DFT results

Compound & Space group & System & Method & Remark & Result & observed \\
\hline
ordered MgSe$_{0.125}$Te$_{0.875}$ & Fmm2 & - & HSE06 & - & cell parameter a 9.041 Å; b 18.09 Å; cell parameter along the c axis 12.77 Å; crystallographic density D$_x$ 3.710 g/cm^3; average distance from each atom to its closest neighbor 2.729 Å; minimum first-shell distance around Se 2.604 Å & - \\
LuTaO$_4$ & I4$_1$/amd & - & HSE06 & - & crystallographic density D$_x$ 8.152 g/cm^3; average distance from each atom to its closest neighbor 1.908 Å; cell parameter a 7.180 Å; cell parameter along the c axis 6.637 Å; average distance from the Ta site to its 4 nearest neighbors 1.842 Å & LuTaO4 (phase not stated): density 9.75 g/cm³ \\
NaBaTiBiO6 & F-43m, No. 216 & (001) in-plane biaxial strain of +1% & SCAN+rVV10 & - & mean atomic volume 13.4 Å³/atom & - \\
In$_3$Al$_2$PSb$_4$ & Cm & +4.5% shear strain between [010] and [001] & HSE06 & - & average distance from each atom to its closest neighbor 2.611 Å; minimum first-shell distance around P 2.392 Å; maximum first-shell bond length around phosphorus 2.594 Å & - \\
C$_4$H$_{20}$B$_4$Br$_2$N$_2$O$_6$ & P$\bar{1}$ & at 3 GPa & HISS+SOC & - & computed band-gap energy 5.51 eV & - \\
CuRh2Se4 & Fd-3m & -2.25% biaxial strain in the (100) plane & r2SCAN & - & mean atomic volume 19.2 Å³/atom & - \\
LiLa$_2$AgO$_2$Te$_2$ & P$\bar{4}$m2 & - & MACE-MPA-0 (machine-learned potential) & - & G$_H$ 26.64 GPa; polycrystalline Young's modulus (Hill) 69.24 GPa; c$_{11}$ 108.8 GPa; c$_{12}$ 37.40 GPa; c$_{13}$ 39.54 GPa; c$_{33}$ 74.70 GPa & - \\
Ni$_3$Pt & P6$_3$/mmc & on the lattice of Ni3Fe & PBEsol & - & total magnetic moment per atom 0.56 μB per atom & unstrained Ni0.75Pt0.25 (alloy): saturation moment per atom 0.44 μB \\
Ag9Pd & P4/m & - & SevenNet-0 (machine-learned potential) & - & G$_H$ 17.51 GPa; polycrystalline Young's modulus (Hill) 49.47 GPa; c$_{11}$ 113.5 GPa; c$_{12}$ 82.53 GPa; c$_{13}$ 87.60 GPa; c$_{33}$ 110.1 GPa & - \\
TaCoIr & Pmmm & - & mTASK & - & computed band-gap energy 0.00 eV & - \\
Ru$_2$RhAl$_4$ & R$\bar{3}$m & - & PBEsol & - & mean atomic volume 14.6 Å³/atom & - \\
Sr7Bi3O2 & I4/mmm & - & MACE-MPA-0 (machine-learned potential) & - & mean atomic volume 30.9 Å³/atom & - \\
BaSrAu$_3$ & Amm2 & at 2 GPa & r2SCAN & - & mean atomic volume 27.9 Å³/atom & - \\
C12H20CoN2O12 & C2/m & at 2 GPa & r2SCAN+rVV10 & - & mean atomic volume 8.2 Å³/atom & C12H20CoN2O12 (C2/m) at ambient pressure: volume 9.18 Å³/atom (293 K, diffraction) \\
TiTaFeCo & F$\bar{4}$3m & -1% biaxial strain in the (001) plane & r2SCAN+SOC & - & density of states within about 0.2 eV of the Fermi energy 0.620 states/eV per atom; maximum spin magnetic moment on a single atom 1.330 μB; maximum absolute site-resolved orbital moment m$_{orb}$ 0.055 μB & - \\
CsLiTeBr$_4$Cl$_2$ & C2 & at 4 GPa & r2SCAN & doubtful & harmonic mean of the directional hole effective masses 2.593 m0 & - \\
2H-WSe$_2$ & P6$_3$/mmc & +3.38% shear strain between [11-20] and [1-100] & r2SCAN+rVV10 & - & average distance from each atom to its closest neighbor 2.521 Å; minimum first-shell distance around Se 2.521 Å; maximum first-shell bond length around selenium 2.548 Å & - \\
AlB3N2P2 & Pmm2 & - & PET-MAD-S 1.6 (machine-learned potential) & - & mean atomic volume 11.7 Å³/atom & - \\
RbNaSc$_2$S$_4$ & P$\bar{6}$m2 & - & r2SCAN & - & mean atomic volume 22.3 Å³/atom & - \\
GeSSe & Ima2 & - & r2SCAN+rVV10 & - & ΔE$_f$ -0.34 eV atom⁻¹ & - \\
HfZrTiTe$_6$ & Cm & +2% uniaxial strain along [010] & v2-sregTM & - & density of states within about 0.2 eV of the Fermi energy 0.320 states/eV per atom & - \\
PdZnC$_4$N$_4$ & P4$_2$/mcm & at 3 GPa & MS2 & - & computed direct gap E$_g$,dir 4.094 eV & - \\
C$_{10}$H$_4$F$_3$NO$_2$S & P2$_1$/c & at 6 GPa & HSE06+D3(BJ) & - & wavenumber of the lowest-lying optical phonon at the Brillouin zone centre (negative if imaginary) 27.94 cm⁻¹ & - \\
zinc-blende ZnSe & F-43m & +2.4% shear strain between [110] and [001] & r2SCAN & - & computed band-gap energy 1.80 eV & unstrained ZnSe (zincblende, F-43m): band gap 2.7 eV (298 K) \\
CH$_4$As$_2$O & P$\bar{4}$2$_1$m & at 3 GPa & HSE06+D3(BJ) & - & computed band-gap energy 1.48 eV & - \\
Ti$_3$NbCoAl$_5$ & P4mm & -3% uniaxial strain along [001] & r2SCAN-L & - & density of states within about 0.2 eV of the Fermi energy 0.778 states/eV per atom & - \\
GaAlN2 & Cm & +1.5% biaxial strain in the (100) plane & AM05 & - & electron band mass 0.24 m0 & - \\
C$_3$H$_6$Cl$_6$Si$_3$ & P$\bar{1}$ & at 2 GPa & r2SCAN+D3(BJ) & without LO-TO splitting & highest Γ-point phonon frequency 3132 cm⁻¹ & - \\
LaAu$_2$Si$_2$ & P4/nmm & on the lattice of UAu2Si2 & r2SCAN & - & density of states within about 0.2 eV of the Fermi energy 0.271 states/eV per atom & - \\
Rb8SeSTe2 & P2/m & - & r2SCAN+rVV10 & doubtful & harmonic mean of the directional hole effective masses 2.691 m0 & - \\
Pd$_6$Pt & C2/m & - & GFN1-xTB (tight binding) & - & mean atomic volume 16.0 Å³/atom & - \\
Co$_2$Pt & Cmcm & -1.2% uniaxial strain along [100] & HSE06 & - & total magnetic moment per atom 1.50 μB per atom & - \\